ZrNbSe4 (space group P-3m1)
functional: GFN1-xTB (tight binding)
remark: doubtful: it relaxed to a cell whose proportions differ from the given one's by over 8%
near-Fermi-level density of states (DOS, window half-width ≈ 0.2 eV): 1.121 states/eV per atom
c11: 77.10 GPa
c12: 24.06 GPa
c13: 23.16 GPa
c33: 73.49 GPa
c44: -4.51 GPa

Sn4S3Se5 (space group P3m1)
functional: PBE+D3(BJ)
remark: doubtful
near-Fermi-level density of states (DOS, window half-width ≈ 0.4 eV): 0.393 states/eV per atom

VMoGeSi3 (space group Amm2)
functional: PET-MAD-S 1.6 (machine-learned potential)
enthalpy of formation: -0.31 eV per atom

B2 GaRu (space group #221)
functional: GGA-PBE
near-Fermi-level density of states (DOS, window half-width ≈ 0.2 eV): 0.945 states/eV per atom
avg. Fermi velocity vF: 4.592 10⁵ m/s
direction-averaged ωp: 7.313 eV
(ρλ)_avg over directions: 5.826 10⁻¹⁶ Ω m²

Li7TaO6 (lithium tantalum oxide) (space group #146)
functional: GGA-PBEsol
mh* (harmonic average over directions): 1.138 m_e

AlN (aluminum nitride), +2.4% equibiaxial strain in (11-20), other strain components zero
functional: PBE+D3
minimum optical phonon frequency ω_min at the Γ point (imaginary modes negative): 233.2 cm⁻¹

K5AgTe3 (potassium silver telluride) (space group #189)
functional: LDA
enthalpy of formation: -0.80 eV per atom

InTe (indium telluride) (space group #194), biaxial ε∥ = -1.2%, (0001) plane
functional: PBE+D3(BJ)
energy relative to the unstrained structure: 2.034 meV/atom
mean biaxial stress (tension positive): -0.725 GPa

intermetallic LaZn2 (space group #191)
functional: r²SCAN
calculated energy band gap: 0.00 eV

Cu3SSe2 (space group #63)
functional: GGA-PBE
minimum optical phonon frequency ω_min at the Γ point (imaginary modes negative): 24.70 cm⁻¹

Y3Sc4N7 (yttrium scandium nitride) (space group #166), R-3m ordering, 14% unlike pairs
functional: PET-MAD-S 1.6 (machine-learned potential)
V/N: 12.7 A^3/atom

CoCu (space group P-6m2)
functional: GGA-PBEsol
enthalpy of formation: 0.16 eV per atom

MnBi2Te4 (space group R-3m), -4.5% uniaxial strain along [11-20]
functional: LDA
V/N: 29.6 A^3/atom
expt.: unstrained MnBi2Te4 (R-3m): volume = 31.69 Å³/atom (diffraction)

Hf2Zr2N3 (hafnium zirconium nitride) (space group #160)
functional: MACE-MPA-0 (machine-learned potential)
enthalpy of formation: -1.52 eV per atom

PbSi5C5Sn (space group P3m1)
functional: GGA-PBEsol
V/N: 13.9 A^3/atom

Au2Ag3Pd3 (space group P4mm)
functional: PET-MAD-S 1.6 (machine-learned potential)
V/N: 16.5 A^3/atom

CoMoSiGe (space group #25)
functional: GGA-PBE
near-Fermi-level density of states (DOS, window half-width ≈ 0.4 eV): 0.763 states/eV per atom

InGa3Al4N8 (space group Cm)
functional: r²SCAN
V/N: 11.4 A^3/atom

intermetallic Ti2AgCu (space group #99), +2.25% [001]/[100] shear strain
functional: GGA-PBEsol
mean nearest-neighbor separation: 2.640 Å
shortest bond length from Ag to its first coordination sphere: 2.651 Å
longest Ag bond length in the first coordination shell: 3.241 Å

Y3Mn2Sn2 (space group Pbcm)
functional: GGA-PBE
V/N: 23.7 A^3/atom

CrOBr, sheet, -3% biaxial strain in its plane
functional: PBE+U
electron affinity: 4.87 eV

In2AlP2As (space group P3m1)
functional: GFN1-xTB (tight binding)
c44: 16.75 GPa

GeSc2Se2Te2 (space group Imm2)
functional: GGA-PBEsol
calculated energy band gap: 0.17 eV

ω-Ti, +3% equibiaxial strain in (10-10), other strain components zero
functional: MEAM (force field)
minimum optical phonon frequency ω_min at the Γ point (imaginary modes negative): 83.77 cm⁻¹

SiGe (space group Pnma), +2% uniaxial strain along [010]
functional: MACE-MPA-0 (machine-learned potential)
V/N: 22.1 A^3/atom

α-quartz SiO2
functional: SevenNet-0 (machine-learned potential)
structural energy difference relative to the C2 form: -31.07 meV/atom

Cd5ZnS6 (cadmium zinc sulfide) (space group #146), in the Cd5ZnSe6 lattice
functional: GGA-PBEsol
calculated direct band gap: 0.859 eV

intermetallic Fe5Rh4Co (space group #83)
functional: SCAN
remark: doubtful: it includes the strain energy of another functional's geometry
enthalpy of formation: -0.24 eV per atom

ZnMn2O4 (zinc manganese oxide) (space group #70)
functional: r²SCAN
magnetic moment: 0.00 μ_B/atom

CoSnS3 (cobalt tin sulfide) (space group #161), FM state
functional: rSCAN
magnetic moment: 0.20 μ_B/atom

ScCu3Se3 (scandium copper selenide) (space group #148), biaxial ε∥ = +3%, (0001) plane
functional: PBE0
calculated direct band gap: 2.772 eV

LiScO2 (lithium scandium oxide) (space group #166)
functional: GGA-PBEsol
bulk modulus B: 115 GPa